First-principles data

HSE06 run on Fe3CrC2O4F12 in Cm finished: calculated min. direct gap = 3.81 eV
r2SCAN run on YCo3Si in R-3m finished: calculated band gap = 0.0 eV
r2SCAN run on LaVAl2 in Pmma finished: calculated band gap = 0.0 eV
r2SCAN run on Hf2Ti3Co8Sn3 in Pm-3m finished: cell volume per atom = 14 Å³ per atom
r²SCAN+rVV10 run on Ge2MoO7 in Cmmm finished: mass per unit volume = 5.15 g/cm^3, energy above the convex hull of competing phases = 209 meV per atom, cohesion energy = 5.18 eV per atom
r2SCAN run on LaY2Ti4N8 in I4/mmm finished: ΔEf = -1.7 eV per atom
r2SCAN run on HfMnNiZn2Ge4 in P-4m2 finished: mass per unit volume = 8.24 g/cm^3, energy above the convex hull of competing phases = 149 meV per atom, cohesion energy = 3.80 eV per atom, DOS at the Fermi level = 0.41 per eV per atom
r²SCAN+U run on NaTlRhMo2O3(PO4)3 in Pmmn finished: largest local moment = 0.44 μB, saturation magnetic polarisation Js = 0.00 T, E(lowest non-FM order) − E(FM) = -80.7 meV per magnetic atom
r²SCAN+U run on LaV3O6 in P2_1/c finished: ΔEf = -2.9 eV per atom
r2SCAN run on SrTeF6 in Pna2_1 finished: magnetic moment per atom = 0.0 μ_B/atom
r2SCAN run on TiMnCo4Ge2 in I4_1/amd finished: mass per unit volume = 8.45 g/cm^3, energy above the convex hull of competing phases = -5 meV per atom, cohesion energy = 4.71 eV per atom, DOS at the Fermi level = 0.14 per eV per atom
r2SCAN run on BaCoO2 in C2 finished: cell volume per atom = 17 Å³ per atom [experiment: BaCoO2 (P3121): volume = 16.62 Å³/atom (diffraction)]
r2SCAN run on VCuSi2 in P63/mmc finished: mass per unit volume = 5.57 g/cm^3, energy above the convex hull of competing phases = 343 meV per atom, cohesion energy = 4.49 eV per atom, DOS at the Fermi level = 0.47 per eV per atom
r2SCAN run on TiCr3Al2 in P-3m1, (01-11) surface finished: work function = 3.9 eV
r²SCAN+U run on Cu6B12O25 in C2 finished: magnetic moment per atom = 0.0 μ_B/atom
PBEsol run on CsRbTe in P-62m finished: cell volume per atom = 47 Å³ per atom